First-principles data

rock salt MgS in Fm-3m, cubic by SevenNet-l3i5 (machine-learned potential) -> G_VRH 43.07 GPa, isotropic Young's modulus in the Voigt–Reuss–Hill (VRH) scheme 107.9 GPa, C11 122.6 GPa, C12 47.62 GPa, C44 47.25 GPa, νH 0.252
Al1 Ga1 O4 Zn1 in Imma, orthorhombic by PBE -> electron effective mass 0.29 m₀
Al1 Cl3 in C2/m, monoclinic, -0.75% (001) biaxial strain by PBE+D3 -> calculated band-gap energy 4.99 eV
Mo3 S8 W1 in P-6m2, hexagonal by GFN1-xTB (tight binding) (remark: doubtful: it relaxed to a cell whose proportions differ from the given one's by over 8%) -> electron effective mass 0.90 m₀
cubic TiS2 in Fd-3m, cubic by LDA -> bulk modulus 62 GPa; vs measured: TiS2 (P-3m1): bulk modulus = 45.9 GPa
Cd2CrMoO8 in I-4m2 by PBE (remark: doubtful) -> hole effective mass (harmonic mean over directions) 3.958 m₀
Cl2 La2 P2 Sr1 in Cc, monoclinic, -0.5% (001) biaxial strain by HSE06@PBE -> calculated band-gap energy 1.88 eV
PbGe7 in P3m1 by LAK -> mean atomic volume 26.7 Å³ per atom
Ir1 K1 La1 O4 in I4mm, tetragonal by vdW-DF-cx -> mean atomic volume 13.8 Å³ per atom
rutile MoO2 in P42/mnm by r2SCAN -> maximum atom-resolved spin moment 1.865 μ_B
SrAl2ZrO6 in P4/mmm, at 6 GPa by r²SCAN+D3(BJ) -> mean atomic volume 9.7 Å³ per atom
Al2 Ga1 In1 O6 in R3, rhombohedral, -3.6% (10-10) biaxial strain by PBEsol -> c-axis length 13.07 angstrom, calculated density 5.922 g/cc, mean nearest-neighbour distance 1.876 angstrom, shortest Ga–neighbor distance in the first coordination shell 1.879 angstrom, maximum distance from Ga to its first-shell neighbors 2.150 angstrom, εzz (z normal to the (10-10) plane) 2.958 %
Cd1 S1 Se1 Zn1 in Pmm2, orthorhombic, external pressure of 1.5 GPa by Stillinger-Weber (force field) -> mean atomic volume 23.3 Å³ per atom
Hf1 Nb1 O4 in I41/a, tetragonal by PBE -> calculated band-gap energy 0.00 eV
C5 Ge1 Sn1 Ti5 in Cm, monoclinic by PBE -> D(E) averaged from about 0.4 eV below to about 0.4 eV above EF 0.358 states/eV per atom
Mg1 O6 Sn2 Zn1 in R3, rhombohedral, -1.5% (0001) biaxial strain by PBE0@PBE -> calculated Eg (direct) 4.790 eV
Ge1 O4 Si1 in Imm2, orthorhombic, external pressure of 7.5 GPa by rigid-ion Morse (force field) -> mean atomic volume 16.8 Å³ per atom
rutile SnO2 in P42/mnm, tetragonal, +1.6% (001) biaxial strain by PBE+D3(BJ) -> mean atomic volume 12.7 Å³ per atom; vs measured: unstrained SnO2 (P42/mnm): volume = 11.92 Å³/atom (diffraction)
Cr1 Nd1 S3 in Pnma, orthorhombic by PBE -> cell parameter a 7.669 angstrom, length of lattice vector b 3.770 angstrom, c-axis length 13.17 angstrom; vs measured: a = 7.69, b = 3.77, c = 13.06 Å (on the paper's own axes)
Mn1 Te1 in Cmc21, orthorhombic, +1.5% [010] uniaxial strain, lateral dimensions fixed by vdW-DF2 -> calculated band-gap energy 1.42 eV; vs measured: unstrained Mn1 Te1 (NiAs type, P63/mmc): band gap = 1.27 eV
Hg6 S1 Se5 in P3m1, trigonal by vdW-DF-cx -> calculated band-gap energy 0.00 eV
Al1 Cd1 In1 O4 in R3m, rhombohedral, -0.5% [0001] uniaxial strain by PBEsol -> E_strained − E_unstrained 0.198 meV per atom, uniaxial tensile stress (negative in compression) -0.963 GPa
L12 Pt3Mn in Pm-3m, cubic, spins antiparallel between neighbouring (111) planes by PBE -> D(E) averaged from about 0.4 eV below to about 0.4 eV above EF 1.010 states/eV per atom, maximum atom-resolved spin moment 3.789 μ_B, energy referenced to the solution from a ferromagnetic initial guess 188.3 meV per Mn atom; vs measured: Pt3Mn (Cu3Au type, Pm-3m): ordered moment = 3.64 μB (for Mn, ordered state)
K2 Nb1 O6 Sb1 in Fm-3m, cubic by PBE -> electron effective mass 0.32 m₀
cubic SrTiO3 by MACE-MPA-0 (machine-learned potential) -> mean atomic volume 12.3 Å³ per atom; vs measured: volume = 11.91 Å³/atom (diffraction)
CaBe2Ge2-type SrPt2As2 by MACE-MPA-0 (machine-learned potential) -> mean atomic volume 20.5 Å³ per atom
Ga1 In1 S1 Se1 in P-6m2, hexagonal, -2% [1-100] uniaxial strain by PBE+D3 -> E_strained − E_unstrained 2.422 meV per atom, uniaxial tensile stress (negative in compression) -1.423 GPa
Br1 Cu1, 2D form by HSE06 -> calculated Eg (direct) 3.246 eV
Li3MnNi4O8 in C2/m by PBE+U -> cell parameter a 10.20 angstrom, length of lattice vector b 5.861 angstrom, c-axis length 5.887 angstrom, conventional unit cell angle β 125.2 deg
rock salt LiBr, external pressure of 1.5 GPa by GW (G0W0@PBE) -> calculated band-gap energy 7.37 eV; vs measured: LiBr (NaCl structure, Fm-3m) at ambient pressure: band gap = 7.95 eV
As2 Mo2 O1 in R-3m, rhombohedral, +1.5% [0001] uniaxial strain by LAK -> D(E) averaged from about 0.2 eV below to about 0.2 eV above EF 0.735 states/eV per atom, E_strained − E_unstrained 2.182 meV per atom, uniaxial tensile stress (negative in compression) 2.086 GPa
h-BN, (0001) plane strained biaxially by +2%, remaining dimensions unchanged by LDA (remark: doubtful) -> hole effective mass (harmonic mean over directions) 0.924 m₀